Simulation summary

- Al4NbMg (space group F-43m): HSE06 hybrid DFT calculated E_gap 0.00 eV
- In3Nb2HfTi6 (space group Cmmm), biaxially strained by -2.4% in the (001) plane: HSE12+SOC calculated E_gap 0.00 eV
- ZnCN2 (space group I-42d): HSE06 hybrid DFT calculated E_gap 4.85 eV; vs experiment: band gap = 4.32 eV (indirect gap)
- TiZr2HfN2 (space group Pm): MS1 calculated E_gap 0.00 eV
- Ca2PN3 (space group Cmc21): GW (G0W0 from r2SCAN) calculated E_gap 3.86 eV
- chalcopyrite MgSiP2 (space group I-42d), shear strain of +0.75% between the [100] and [001] directions: r2SCAN+D4 calculated E_gap 1.61 eV; vs experiment: unstrained MgSiP2 (chalcopyrite, I-42d): band gap = 2.34 eV (UV-vis-NIR transmittance)
- BaK2O2 (space group P-3m1): HSE06 hybrid DFT calculated E_gap 3.36 eV
- Cd2SeTe (space group R-3m): HSE06 hybrid DFT calculated E_gap 0.00 eV
- InK2CsCl6 (space group R3), (0001) biaxial strain, ε∥ = +2%, ε⊥ = 0: AM05 calculated E_gap 3.71 eV
- Lu2C3N6 (space group R-3c): MS-PBEl (remark: doubtful: the cell isn't fully relaxed) calculated E_gap 4.44 eV
- PbBaBO3Br (space group P3), biaxially strained by -1.2% in the (0001) plane: HSE06 hybrid DFT calculated E_gap 5.18 eV
- AsCl2Br (space group P1), 2 GPa: HSE06+D3 calculated E_gap 3.11 eV